Within DFT-r2SCAN, AgTeSe2 in I4/mmm is found to have a formation enthalpy of 0.0 eV atom⁻¹.
Pb₄HfZrSn₂O₁₂ in Amm2 was studied in SevenNet-l3i5 (machine-learned potential), where its formation enthalpy equals -1.9 eV atom⁻¹.
TiGeO₄ in Cmmm was studied in DFT-PBE, where its formation enthalpy equals -2.3 eV atom⁻¹.
Within PBE+D3(BJ), Sb8Te5S7 in Pm is found to have a formation enthalpy of -0.2 eV atom⁻¹.
Within r2SCAN+D4, Hg₂STe in R3m (remark: doubtful: it includes the strain energy of another functional's geometry) is found to have a formation enthalpy of -0.2 eV atom⁻¹.
YRe₂SiC in Cmcm was studied in DFT-PBEsol, where its formation enthalpy equals -0.5 eV atom⁻¹.
Ti₄Ta₂NbMoC₈ in Pm was studied in PET-OMAD-S (machine-learned potential), where its formation enthalpy equals -0.7 eV atom⁻¹.
Within WC, CaAg in Cmcm (remark: doubtful: it includes the strain energy of another functional's geometry) is found to have a formation enthalpy of -0.3 eV atom⁻¹. Experimentally, it has a formation enthalpy of -0.2902 eV/atom (alpha-TlI type, solution calorimetry).